{"compound": "Na2CuP", "space_group": "Cmcm", "method": "HSE06 hybrid DFT", "calculated smallest direct gap [eV]": 1.466}
{"compound": "trigonal VI2", "space_group": "P-3m1", "method": "PBE+U", "largest spin moment on one atom [μB]": 2.639}
{"compound": "orthorhombic MgCrFe4O8", "space_group": "Imm2", "method": "PBE+U", "lattice constant a [Å]": 5.999, "lattice constant b [Å]": 6.046, "lattice constant c [Å]": 8.750}
{"compound": "orthorhombic MnFeB2", "space_group": "Pmc2_1", "method": "WC", "magnetic moment [μB per atom]": 0.77, "lab value": "MnFeB2 (alloy, Pnma): saturation moment per atom 0.6816 μB (magnetometry)"}
{"compound": "cubic ZrI4", "space_group": "P-43m", "method": "rev-vdW-DF2", "remark": "doubtful", "hole mass (harmonic mean over directions) [m_e]": 1.225}
{"compound": "orthorhombic Mg3ZnO4", "space_group": "Pmm2", "method": "rigid-ion Morse (force field)", "volume [Å³ per atom]": 11.2}
{"compound": "orthorhombic MgHf2O5", "space_group": "Cmcm", "system": "uniaxial [001] strain of +1.5%", "method": "PET-OMat-S (machine-learned potential)", "energy relative to the unstrained cell [meV/atom]": 1.938, "uniaxial stress, positive in tension [GPa]": 3.051}
{"compound": "B3 ZnO", "method": "GW (G0W0@PBE)", "calculated smallest direct gap [eV]": 1.907, "lab value": "band gap 3.27 eV (zinc blende)"}
{"compound": "rhombohedral Mg2Zn3Se5", "space_group": "R3m", "method": "MACE-MPA-0 (machine-learned potential)", "lowest optical phonon at the zone centre (negative if imaginary) [cm⁻¹]": 35.30}
{"compound": "monoclinic Y2GaN3", "space_group": "Cm", "method": "PET-OMAD-S (machine-learned potential)", "remark": "without LO-TO splitting", "highest zone-center phonon [cm⁻¹]": 657}
{"compound": "rhombohedral SnCd4SeTe4", "space_group": "R3m", "method": "DFT-LDA", "density of states within about 0.2 eV of the Fermi level [states/eV per atom]": 0.171}
{"compound": "rhombohedral Zr3Nb2N5", "space_group": "R-3m", "method": "DFT (PBEsol)", "density of states within about 0.2 eV of the Fermi level [states/eV per atom]": 0.372}